DFT results

Calculations on rhombohedral NaInTe2 (space group R-3m, #166) with r²SCAN+rVV10 yield a volume per atom of 29.7 Å3/atom. As measured, NaInTe2 (I4/mcm) has a volume of 31.53 Å³/atom (diffraction). Calculations on tetragonal ordered Hg0.5Zn0.5SiAs2 (space group I-4, #82) with DFT (r2SCAN) yield a volume per atom of 22.7 Å3/atom.